When CsCdCoH6 [P312] (at 9 GPa) is calculated with AM05, the volume is 11 Å³/atom.

Measurements on ScVO3 (Pnma) find a = 5.401, b = 7.501, c = 5.071 Å (295 K, on the paper's own axes). We ran HSE on perovskite ScVO₃ (uniaxial strain ε = -0.5% along [010]) and found that its lattice constant a is 5.441 Å, its lattice constant b is 7.404 Å, its lattice constant c is 5.055 Å, its density is 4.693 g/cm³, its mean distance to the nearest neighbour is 1.981 Å and its shortest distance from O to its first shell of neighbours is 1.942 Å.

We ran vdW-DF-cx on rhombohedral Pb₂Sn₂ZnS₅ [R3m] and found that its calculated band gap is 0.0 eV.

When orthorhombic PbO (at 1 gigapascals) is calculated with r2SCAN+D3(BJ) (remark: doubtful), the hole mass (harmonic mean over directions) is 2.117 m_e.